{"formula": "triclinic FeB12S11O54", "sg": "P1", "xc": "r²SCAN+rVV10", "atomic volume [A^3/atom]": 10.5}
{"formula": "FeB-type YNi", "sg": "Pnma", "xc": "r2SCAN", "atomic volume [A^3/atom]": 20.1, "lab value": "volume 20.34 Å³/atom (diffraction)"}